crystal	space group	case	method	remark	result	experiment
Na6H2ClF3	Cm	-	PBEsol	-	Hill shear modulus 20.48 GPa; Hill-averaged Young's modulus 50.68 GPa; largest normal-mode wavenumber at the simulation cell's Brillouin-zone center 815.3 1/cm; Na3HF2–Na3HCl2 mixing energy (P-3m1 endmembers as reference) 35.30 meV per atom; Poisson's ratio (Hill) 0.237; polycrystalline longitudinal sound velocity 5.180 km/s	-
Li2ZnSiSeSTe2	P1	-	PET-MAD-S 1.6+D3(BJ) (machine-learned potential)	-	polycrystalline transverse sound velocity 2.161 km/s; Debye characteristic temperature from elastic data 249.6 K	-
ordered In0.5Ga0.5As0.5Sb0.5	P-4m2	selenium atom occupying an arsenic lattice site (SeAs) (next to 4 Ga), 1 in 8	HSE06	-	computed HOMO-LUMO energy gap ΔE_HL 0.000 eV	-
Rh2AgZn3	P4/mmm	neutral silver on the zinc site (AgZn) (next to 4 Ag, 4 Rh and 6 Zn), 24-atom cell	r²SCAN	-	average DOS within approximately ±0.4 eV of the Fermi level 0.343 states/eV per atom	-
Pd8SnAs2	P-1	-	r²SCAN+D3(BJ)-ATM	-	average volume per atom 16 Å3/atom	-
Sb2SeTe2	P21/m	sheet, 2 layers	r²SCAN+D3(BJ)	-	computed VBM–CBM gap 0.6 eV	bulk Sb2SeTe2 (alloy, R-3m): band gap = 0.42 eV (98 K, FTIR)
B2 RhIn	-	silicon atom occupying a rhodium lattice site (SiRh), 1 in 16	LDA	-	average DOS within approximately ±0.4 eV of the Fermi level 0.496 states/eV per atom	-
Cu2HfTe3	P-1	-	revM11	-	computed widest gap in the density of states around E_F 4.892 eV; computed HOMO-LUMO energy gap ΔE_HL 4.892 eV	-
FeMn2Pd2Ni3	P2/m	-	optB86b-vdW	not the ground state	net spin moment 1.6 μB per atom	-
V3Mo2Rh	P4/mmm	(110) face, 8.6 Å film	HSE12	doubtful: it includes the strain energy of another functional's geometry	surface energy γ 3.0 J/m²	-
Mg5Sn2	C2/c	neutral Mg vacancy (11-fold site), 28-atom cell	r²SCAN	-	mean outward NN displacement Δr around the defect -0.030 angstrom; maximum host-atom displacement 0.137 angstrom	-
V2CoPd	P4/mmm	-	HSE06	-	computed VBM–CBM gap 0.0 eV	-
MoO2	Fm-3m	(111) face, 8.5 Å film	r²SCAN+D3(BJ)-ATM	-	surface energy γ 1.4 J/m²	-
BaMgGa3	I-4m2	(100) face, 13.5 Å film	HSE06	-	work function Φ 3.4 eV	-
CaSn2S5	Pmmn	sheet, 2 layers	r²SCAN+D3(BJ)	-	computed minimum direct energy gap 1.693 eV	-
Hf4ZrCo5	P4/mmm	(101) surface, 9.2 Å film	r²SCAN	-	average DOS within approximately ±0.2 eV of the Fermi level 0.520 states/eV per atom; degree of spin polarisation around E_F 30.72 %; maximum site-projected spin moment 1.448 μB	-